Calculated properties

In the lab, PbO2 (β, P42/mnm) shows an optical gap of 1.7 eV.
Q: What does HSEsol give for pyrite-type lead dioxide?
A: The calculated energy gap is 0.00 eV.

Task: estimate the MACE-MPA-0 (machine-learned potential) result for DyCd$_3$ (Fm$\bar{3}$m, No. 225) (remark: not the ground state).
Answer: longitudinal wave velocity of the polycrystalline aggregate 3.308 km/s, speed of sound (shear waves, polycrystal) 1.799 km/s and θ$_D$ from the mean sound velocity 209.8 K

Task: estimate the PBEsol+DMFT result for Ni$_3$Fe$_4$ (I4/mmm, No. 139).
Answer: largest paramagnetic-state d-shell local moment at long times 2.023 μ_B and instantaneous d-shell moment (maximum over sites) 2.501 μ_B

Task: estimate the DFT-r2SCAN result for NbVRh6 (P-6m2) (on the lattice of NbVNi6).
Answer: N(E) within ~0.2 eV of E$_F$ 0.470 states/eV per atom

Task: estimate the DFT (LDA) result for CaPb$_2$B$_2$Se$_6$ (C2/m, No. 12).
Answer: calculated min. direct gap 0.990 eV

Task: estimate the MN15 result for BeMgSi$_2$As$_4$ (I$\bar{4}$, No. 82) (-1% equibiaxial strain in (001)).
Answer: atomic volume 20.7 Å3/atom

Task: estimate the DFT (LDA) result for Y2OsNiGe4 (Amm2) (remark: doubtful: it includes the strain energy of another functional's geometry).
Answer: E$_{form}$ -0.62 eV atom⁻¹

In experiments on unstrained Bi2S3 (Pnma), the volume is 25.36 Å³/atom (diffraction).
Task: estimate the rev-vdW-DF2 result for orthorhombic bismuth sulfide (-1.5% equibiaxial strain in (100)).
Answer: atomic volume 24.6 Å3/atom